Simulation summary

1. GaInNAs in R3m, (11-20) surface plane, thickness t = 5.7 Å: DFT-LDA valence band maximum below the vacuum level 5.14 eV
2. Ge2SSe, 2D form: DFT (PBEsol) valence band maximum below the vacuum level 4.81 eV
3. PbSiGe2 in R3m, (11-20) surface plane, thickness t = 4.2 Å: DFT (PBEsol) valence band maximum below the vacuum level 4.71 eV
4. MgCd2SeTe2 in P3m1, (11-20) surface, 6.7 Å film: PBEsol+D3 valence band maximum below the vacuum level 5.51 eV
5. ZrTiO4 in Pmma, (100) surface, 3.9 Å film: RPBE valence band maximum below the vacuum level 6.93 eV
6. Sn3C2Ge in P3m1, (11-20) surface plane, thickness t = 3.8 Å: DFT (PBE) valence band maximum below the vacuum level 4.87 eV
7. wurtzite boron monophosphide, (10-10) surface plane, thickness t = 8.3 Å: HSE06 hybrid DFT valence band maximum below the vacuum level 5.58 eV
8. AlBN2 in Pmc21, (010) surface, 15.0 Å film: DFT (PBE) valence band maximum below the vacuum level 5.23 eV
9. sodium yttrium tetrafluoride, (11-20)-oriented film, ~8 Å thick ({110} of the parent cubic lattice), outermost Y replaced by Tl: DFT (PBEsol) valence band maximum below the vacuum level 7.75 eV
10. GST-124, neutral Te-on-Ge antisite defect in a sheet, supercell size: 28 atoms: r2SCAN meta-GGA (remark: doubtful) valence band maximum below the vacuum level 4.50 eV
11. indium aluminum nitride In2AlN3 in Imm2, (0 1 0) surface plane, thickness t = 5.1 Å: HSE06@PBE valence band maximum below the vacuum level 5.47 eV
12. 9R-zinc monosulfide, (11-20) surface plane, thickness t = 3.8 Å: HSE06 hybrid DFT valence band maximum below the vacuum level 6.97 eV; vs expt.: ZnS (phase not stated): ionisation energy = 7.5 eV
13. indium monophosphide, (1 1 0) surface plane, thickness t = 10.4 Å: r2SCAN meta-GGA valence band maximum below the vacuum level 5.41 eV; vs expt.: ionisation energy = 5.85 eV ((110) face, photoemission)
14. GeSi2N4 in P21/m, (0 1 0) surface plane, thickness t = 5.9 Å: DFT-LDA valence band maximum below the vacuum level 6.44 eV
15. TaLi2SbO6 in R-3, (11-20) surface plane, thickness t = 7.8 Å: DFT (PBEsol) valence band maximum below the vacuum level 7.18 eV
16. ZrHf2S4Se2 in C2/m, 2D form, 1-layer-thick film: r2SCAN meta-GGA valence band maximum below the vacuum level 6.31 eV